rhombohedral SrVF6 [R-3m, #166], +2% equibiaxial strain in (11-20), other strain components zero by HSE06 hybrid DFT → largest local spin magnetic moment μ_spin 0.830 Bohr magnetons, energy relative to the unstrained structure 2.054 meV atom⁻¹, avg. in-plane stress (+ = tension) 1.794 GPa
trigonal Pd2In3 [P-3m1, #164] by BLYP → average volume per atom 23 Å^3/atom
orthorhombic ZnPt2In [Pmm2, #25], +1% (010) biaxial strain by r2SCAN meta-GGA → length of lattice vector a 2.931 Å, lattice parameter b 4.579 Å, c-axis length 4.828 Å, density ρ 14.62 g cm⁻³, mean nearest-neighbour distance 2.734 Å, minimum first-shell coordination distance d_min of In 2.765 Å
tetragonal Mg2LaAgF8 [I4/mmm, #139] by r2SCAN meta-GGA (remark: without LO-TO splitting) → highest Γ-point phonon frequency 464 cm-1
trigonal Au2In2Sb [P-3m1, #164], uniaxial strain ∥ [11-20]: -4.5% by HSE06 hybrid DFT → average volume per atom 24 Å^3/atom
monoclinic In2GaAlSe4 [C2, #5], +1.5% (001) biaxial strain by r2SCAN meta-GGA (remark: without LO-TO splitting) → highest Γ-point phonon frequency 359 cm-1
rhombohedral BeCuP [R-3m, #166] by r2SCAN meta-GGA → reciprocal of the direction-averaged inverse hole effective mass 0.238 mₑ
cubic MgCo2In [Fm-3m, #225] by HSE06 hybrid DFT → calculated energy gap 0.0 eV
Hf2PbAs3 [P-4m2] by HISS → near-Fermi-level density of states (DOS, window half-width ≈ 0.4 eV) 0.346 states/eV per atom
orthorhombic In3GaP3As [Pmm2, #25] by r2SCAN meta-GGA → density ρ 4.852 g cm⁻³, mean nearest-neighbour distance 2.482 Å, length of lattice vector a 4.120 Å, lattice parameter b 8.272 Å, c-axis length 5.844 Å, average of the 4 shortest interatomic distances from the As site 2.607 Å
NbMo4 [R-3m] by PET-OMat-S (machine-learned potential) → minimum optical phonon frequency ω_min at the Γ point (imaginary modes negative) 197.7 cm-1
monoclinic AgAlSeS [Cc, #9] by DFT (PBEsol) → speed of sound (shear waves, polycrystal) 2.061 km/s, elastic Debye temperature θD 245.7 K
orthorhombic PdPtTe2 [Pmmm, #47] by DFT (PBEsol) → minimum optical phonon frequency ω_min at the Γ point (imaginary modes negative) 74.07 cm-1
hexagonal TiZrIn [P6_3/mmc, #194] by MS1 → enthalpy of formation -0.3 eV atom⁻¹
orthorhombic CsNa2Bi [Pmmn, #59], uniaxial strain ∥ [010]: -1.5% by rVV10 → near-Fermi-level density of states (DOS, window half-width ≈ 0.2 eV) 0.163 states/eV per atom, energy relative to the unstrained structure 0.299 meV atom⁻¹, uniaxial stress σ (positive in tension) -0.114 GPa
cubic Pd3In [Pm-3m, #221], +1.6% strain along the [110] axis, no transverse cell relaxation by r2SCAN meta-GGA → minimum optical phonon frequency ω_min at the Γ point (imaginary modes negative) 111.0 cm-1
cubic Ag2LiGaF6 [Fm-3m, #225] by DFT (PBEsol) (remark: without LO-TO splitting) → highest Γ-point phonon frequency 555 cm-1
fergusonite LaNbO4 [C2/c] by HSE06 hybrid DFT → calculated minimum vertical band gap 5.348 eV; vs observed: band gap 4.35 eV (monoclinic fergusonite, powder, UV-vis diffuse reflectance)
rhombohedral aluminum carbide [R-3m, #166], -2% (10-10) biaxial strain by PET-MAD-S 1.6 (machine-learned potential) → average volume per atom 11 Å^3/atom; vs observed: unstrained Al4C3 (R-3m): volume 11.42 Å³/atom (diffraction)
rhombohedral Pb4CdS5 [R-3m, #166] by r2SCAN meta-GGA → me* 0.28 mₑ
tetragonal Ti3Mn2Fe [P4/mmm, #123], +3% (001) biaxial strain by r2SCAN meta-GGA (remark: doubtful) → magnetic moment per atom 0.5 μB/atom
orthorhombic Zr2TiPt3GeSi2 [Imm2, #44] by DFT (PBEsol) → enthalpy of formation -1.0 eV atom⁻¹
monoclinic InGaS2Se [Cm, #8] by r2SCAN+SOC → average volume per atom 25 Å^3/atom
tetragonal Zr4NiCu [P4/mmm, #123] by r2SCAN meta-GGA → minimum optical phonon frequency ω_min at the Γ point (imaginary modes negative) 68.80 cm-1
rhombohedral niobium disulfide (NbS2) [R-3m, #166], P = 0.5 GPa by rVV10 → minimum optical phonon frequency ω_min at the Γ point (imaginary modes negative) 204.1 cm-1
rhombohedral NiGeO3 [R3c, #161] by DFT (PBEsol) (remark: not the ground state; without LO-TO splitting) → highest Γ-point phonon frequency 682 cm-1
powellite (calcium molybdate), +3% equibiaxial strain in (110), other strain components zero by HSE06 hybrid DFT → calculated energy gap 4.9 eV; vs observed: unstrained CaMoO4 (I41/a): band gap 4.76 eV (single crystal, optical absorption edge)
cubic HfPdAgGa [F-43m, #216] by DFT (PBEsol) → minimum optical phonon frequency ω_min at the Γ point (imaginary modes negative) 105.5 cm-1
D022 VNi3, uniaxial strain ∥ [001]: +1.6% by DFT (PBEsol) (remark: without LO-TO splitting) → highest Γ-point phonon frequency 282 cm-1
rhombohedral Al3BP4 [R3m, #160] by HSE06 hybrid DFT → enthalpy of formation -0.5 eV atom⁻¹
monoclinic Rb2ThAu2Te4 [C2/m, #12] by DFT (PBEsol) (remark: without LO-TO splitting) → highest Γ-point phonon frequency 154 cm-1
monoclinic WAlO4 [C2/m, #12], sheared by +1.5% between the [100] and [010] axes by r2SCAN meta-GGA → energy relative to the unstrained structure 1.082 meV atom⁻¹, shearing stress (τ) 2.327 GPa